{"compound": "Na2Se3", "space_group": "Cmc21", "method": "vdW-DF-cx", "mean electron mass [electron masses]": 0.34}
{"compound": "NbMoCr2N2(110) slab", "space_group": "P4mm", "system": "slab thickness = 4.2 Å", "method": "PBEsol", "remark": "doubtful: it includes the strain energy of another functional's geometry", "surface energy [J/m²]": 2.11}
{"compound": "rock-salt NaBr", "space_group": "Fm-3m", "system": "(110) surface, 4.3 Å film", "method": "SCAN", "theoretical smallest direct gap [eV]": 4.664, "measured": "bulk NaBr (NaCl structure, Fm-3m): band gap = 7.5 eV"}
{"compound": "Li3As", "space_group": "Fm-3m", "system": "neutral As vacancy, 64-atom cell", "method": "HSEsol", "remark": "doubtful", "theoretical widest gap near the Fermi level [eV]": 1.342, "net spin moment of the cell [μB]": 1}
{"compound": "Hf3TiC2N2(110) slab", "space_group": "P4mm", "system": "slab thickness = 6.8 Å", "method": "PBE", "mean distance to the nearest neighbour [Å]": 2.179, "distance between the film's outermost nuclei [Å]": 4.733, "shortest distance between two atoms [Å]": 2.019}
{"compound": "CdZn5O6", "space_group": "P3m1", "method": "HSE06", "theoretical widest gap near the Fermi level [eV]": 1.692, "theoretical gap between filled and empty levels [eV]": 1.692}
{"compound": "ZrSe3", "space_group": "P21/m", "system": "2D sheet, 1 ML", "method": "PBE+D3(BJ)", "cleavage energy [J/m²]": 0.44}
{"compound": "TaSi3C4(11-20) slab", "space_group": "P3m1", "system": "slab thickness = 4.7 Å", "method": "PBEsol", "surface energy [J/m²]": 2.42}
{"compound": "HfZrTiN3", "space_group": "Imm2", "method": "r2SCAN", "remark": "doubtful: it includes the strain energy of another functional's geometry", "energy of formation [eV per atom]": -1.89}
{"compound": "SnGe2Sb6Te12", "system": "2D sheet", "method": "PET-OMat-S (machine-learned potential)", "energy of formation [eV per atom]": -0.14}
{"compound": "GeSnO4", "space_group": "Cmmm", "method": "revPBE+D3", "remark": "doubtful: it includes the strain energy of another functional's geometry", "energy of formation [eV per atom]": -1.55}
{"compound": "RbSrCO3F", "space_group": "P-6m2", "method": "r2SCAN", "volume [Å³ per atom]": 16.6, "measured": "volume = 16.65 Å³/atom (293 K, diffraction)"}